Simulation summary

half-Heusler RhSbTh / MACE-MPA-0 (machine-learned potential) / bulk modulus: 124 GPa
RuV2 in P-3m1, trigonal / DFT (PBEsol) (remark: without LO-TO splitting) / top optical phonon: 288 cm-1
B2 PtTi in Pm-3m, cubic / MEAM (force field) / energy relative to the Pmma structure: 1.96 meV/atom
Cs2MnBr4 in I4/mmm / HISS (remark: not the ground state) / computed band gap: 4.37 eV
hexagonal zinc metatitanate, +0.5% uniaxial strain along [0001] / PET-OMat-S (machine-learned potential) / volume: 10.7 Å³/atom
uranium trisilicide (USi3) in Pm-3m, cubic / rVV10 / elastic constant C44: 106.0 GPa / Poisson's ratio (Hill average): 0.198 / longitudinal speed of sound in a polycrystal: 5.536 km/s / transverse speed of sound in a polycrystal: 3.399 km/s / elastic Debye temperature: 437.4 K
MgO in Pm-3m / AFQMC / volume: 9.1 Å³/atom; vs experiment: MgO (Fm-3m): volume = 9.34 Å³/atom (296 K, diffraction)
MgPbSSe in R3m, +1.2% uniaxial strain along [0001] / DFT (PBEsol) / lattice constant a: 3.968 Å / lattice constant c: 20.23 Å / density: 6.185 g/cm³ / mean distance to the nearest neighbour: 2.763 Å / shortest distance from Pb to its first shell of neighbours: 2.987 Å / longest distance from Pb to its first shell of neighbours: 3.000 Å
ordered In0.25Ga0.75As0.25Sb0.75 in P3m1, trigonal / WC / computed band gap: 0.00 eV
Ge2Sn in C222_1, orthorhombic / DFT (PBEsol) / elastic Debye temperature: 275.8 K
GeTe4Zr in Cmc2_1, orthorhombic, at 1.5 GPa / r2SCAN+rVV10 / lattice constant a: 3.978 Å / lattice constant b: 15.74 Å / lattice constant c: 10.98 Å / density: 6.515 g/cm³ / mean distance to the nearest neighbour: 2.727 Å; vs experiment: GeTe4Zr (orthorhombic layered, Cmc21): a = 3.986, b = 15.95, c = 11.021 Å (single crystal XRD, on the paper's own axes)
Ti2CuAl in Pmmm, at 16 GPa / DFT (PBEsol) / density of states within about 0.2 eV of the Fermi level: 0.794 states/eV per atom
CsAs4N3O6 in P6/mmm / GAM / volume: 18.8 Å³/atom
Br5Cs2IMo in I4mm, tetragonal, -0.75% biaxial strain in the (001) plane / DFT (PBEsol) / strain normal to the (001) plane: 0.918 %
C5Ti2WZr2 in R-3m, rhombohedral, at 4 GPa / r2SCAN+D3(BJ)-ATM+SOC / density of states within about 0.4 eV of the Fermi level: 0.228 states/eV per atom
HfN4W3 in C2/m, monoclinic / PET-MAD-S 1.6 (machine-learned potential) / volume: 10.5 Å³/atom
ordered FeIn0.5Ga1.5Se4 in C2, monoclinic, spins ferromagnetic / rev-vdW-DF2 / net moment: 0.57 μB/atom
AuF6LiNa in P-31c, trigonal / SevenNet-l3i5 (machine-learned potential) / shear modulus (Hill average): 13.67 GPa / Young's modulus (Hill average): 35.95 GPa / elastic constant C11: 58.79 GPa / elastic constant C12: 28.50 GPa / elastic constant C13: 24.02 GPa / elastic constant C33: 34.29 GPa
TaMn2In in P4/mmm, spins alternating (110) planes / r2SCAN meta-GGA / density of states within about 0.4 eV of the Fermi level: 0.830 states/eV per atom / largest spin moment on one atom: 3.270 μB / energy relative to the ferromagnetic start: 289.7 meV per Mn atom
tungsten phosphide (WP) in I4_1md, tetragonal / LDA+SOC / density of states within about 0.2 eV of the Fermi level: 0.519 states/eV per atom / mean Fermi velocity: 4.787 10⁵ m/s
BiLuO4 in I4_1/a, tetragonal / BEEF-vdW / energy of formation: -2.04 eV/atom
Na2ThAs2 in P-3m1 / DFT (PBEsol) (remark: without LO-TO splitting) / top optical phonon: 197 cm-1
AgI5In4 in R-3m, rhombohedral / DFT (PBEsol) / hole mass (harmonic mean over directions): 0.266 m_e / shear modulus (Hill average): 5.58 GPa / Young's modulus (Hill average): 15.44 GPa / elastic constant C11: 26.14 GPa / elastic constant C12: 18.95 GPa
Co7Ni3 in C2/m, monoclinic / DFT (PBEsol) / energy of formation: 0.00 eV/atom